rhombohedral FePt3 (space group R-3m, No. 166)
functional: PBEsol
volume: 14.3 Å³ per atom
experimental value: FePt3 (Pm-3m): volume = 14.42 Å³/atom (diffraction)

monoclinic B6As5Sb (space group Cm, No. 8), +2% equibiaxial strain in (001)
functional: HSE06
volume: 14.7 Å³ per atom

tetragonal Au2Bi2O2SSe (space group P4mm, No. 99)
functional: r2SCAN+D3(BJ)
volume: 18.1 Å³ per atom

cubic Hf2Zr6ON (space group Fm-3m, No. 225), uniaxial [110] strain of +0.5%
functional: SevenNet-0 (machine-learned potential)
volume: 18.8 Å³ per atom

perfluoronaphthalene (C10F8)
functional: HSE06+D3
volume: 12.4 Å³ per atom
experimental value: volume = 11.76 Å³/atom (100 K, diffraction)

rhombohedral In7P2As4Sb (space group R3m, No. 160)
functional: r²SCAN
volume: 28.6 Å³ per atom

BaTa4O6 (space group P4/mmm)
functional: vdW-DF3-opt2
volume: 13.0 Å³ per atom

triclinic CdAuF5 (space group P-1, No. 2)
functional: HSE06
volume: 17.6 Å³ per atom

paraelectric LiNbO3
functional: PET-OMat-S (machine-learned potential)
volume: 11.1 Å³ per atom
experimental value: volume = 10.29 Å³/atom (diffraction)

monoclinic Pd3PtNi6 (space group Pm, No. 6), ordered Pm structure with 54% unlike-atom pairs
functional: PET-OMat-S (machine-learned potential)
volume: 12.8 Å³ per atom

tetragonal Gd2InO2 (space group I4/mmm, No. 139)
functional: PET-OMat-S (machine-learned potential)
volume: 21.7 Å³ per atom

Cs2MoCl4IBr (space group I4mm)
functional: r²SCAN
volume: 33.7 Å³ per atom

orthorhombic BaSr2Hg4 (space group Immm, No. 71)
functional: PBEsol
volume: 31.6 Å³ per atom

RhPt8 (space group I4/mmm), -0.75% uniaxial strain along [001]
functional: PBEsol
volume: 14.8 Å³ per atom

tetragonal LaAgIn5 (space group P4/mmm, No. 123)
functional: HSE06
volume: 26.0 Å³ per atom

CdSiP2 (space group I-42d)
functional: LAK
volume: 22.0 Å³ per atom

monoclinic Zr2IClBr4 (space group Cm, No. 8), ordered Cm structure with 67% unlike-atom pairs
functional: rev-vdW-DF2
remark: doubtful: it relaxed to a cell whose proportions differ from the given one's by over 8%
volume: 31.4 Å³ per atom

Ag3O2 (space group R-3m)
functional: MACE-MPA-0 (machine-learned potential)
volume: 17.7 Å³ per atom

InAl2As3 (space group Imm2), +1% uniaxial strain along [001]
functional: LDA
volume: 24.0 Å³ per atom

tetragonal Cu5AgNi2 (space group I4/mmm, No. 139)
functional: EAM (force field)
volume: 12.5 Å³ per atom

monoclinic Ba3SrCu4O8 (space group Cm, No. 8), +2% equibiaxial strain in (010)
functional: PBEsol
volume: 16.1 Å³ per atom

tetragonal TaRu4Al3 (space group P4/mmm, No. 123)
functional: HSE06
volume: 13.8 Å³ per atom

monoclinic Ga3Te2Se2 (space group C2/m, No. 12)
functional: HSE06
volume: 24.1 Å³ per atom

LuAgMo2O8 (space group P-3m1)
functional: r²SCAN
volume: 16.4 Å³ per atom